## TiHfO₄ in P2/c, no. 13
r²SCAN results
enthalpy of formation: -3.53 eV/atom
experiment: TiHfO4 (orthorhombic alpha-PbO2 type, disordered, Pbcn): formation enthalpy -2034 kJ/mol, or -3.513 eV/atom (powder, 298 K, oxide-melt solution calorimetry with tabulated oxide enthalpies)

## Ge₃SnSi₂N₈ in R3̄m, no. 166
r²SCAN results
enthalpy of formation: -0.24 eV/atom

## Co2HfSi2 in I4/mmm, (100) surface, 5.5 Å film
PW91 results
mean density of states in a window of roughly ±0.2 eV centred on EF: 1.018 states/eV per atom

## B2 MgLi in Pm-3m
GGA-PBEsol results
enthalpy of formation: -0.07 eV/atom

## (100)-oriented alpha-ZrSi surface in Pnma, no. 62, 7.0 Å thick
GGA-PBE results
mean density of states in a window of roughly ±0.2 eV centred on EF: 0.573 states/eV per atom

## Hf3Zr in P-6m2
PET-OMat-S (machine-learned potential) results
frequency of the lowest Γ-point optical mode (negative values denote imaginary frequencies): 55.10 cm-1

## AlGaIn₂AsP₃ in Pmm2, no. 25
GGA-PBE results
crystallographic density Dx: 4.241 g/cm^3
⟨dNN⟩: 2.459 Å
a-axis length: 4.091 Å
lattice parameter b: 8.156 Å
length of lattice vector c: 5.799 Å
mean bond length at the As site for 4-fold coordination: 2.553 Å

## Sn₃SSe₅ in R3, no. 146, 2D sheet, 2 monolayers
HSE06@PBE results
remark: doubtful
ionization energy: 6.57 eV

## TaTi3Si4 in Pmmm, neutral Si vacancy (site 1 of 2), 32-atom cell
GGA-PBEsol results
mean density of states in a window of roughly ±0.4 eV centred on EF: 0.652 states/eV per atom

## Si₂CGe in P6₃mc, no. 186, N(C) center, sublattice concentration 1/8
GGA-PBEsol results
remark: doubtful
ΔE_sub: -0.25 eV

## (001)-oriented PbF₂ surface in P4₁2₁2, no. 92, 12.1 Å thick
optB86b-vdW results
remark: doubtful: it includes the strain energy of another functional's geometry
surface energy: 0.46 J/m2

## InSb, (100) film, about 12 Å thick, with N for the outermost Sb
rev-vdW-DF2 results
remark: doubtful
vacuum work function: 4.61 eV

## PtWTa₂Si₄ in Pm, no. 6
GGA-PBE results
mean bond length at the Si site for 6-fold coordination: 2.596 Å

## Ru₃Ta in Pm3̄m, no. 221, v(Ta)⁰ center, 32-atom supercell, Ta-rich conditions
r²SCAN results
remark: doubtful: it includes the strain energy of another functional's geometry
defect formation energy: 4.28 eV

## IrTe₂, thin (100)-oriented layer, thickness ≈ 10 Å
GGA-PBE results
a-axis length: 4.063 Å
lattice parameter b: 5.418 Å
⟨dNN⟩: 2.621 Å
distance between the outermost atomic planes: 8.585 Å

## fergusonite TaYO₄ in C2/c, no. 15
GGA-PBE results
computed band-gap energy: 4.01 eV
experiment: band gap 5.0 eV (transmittance)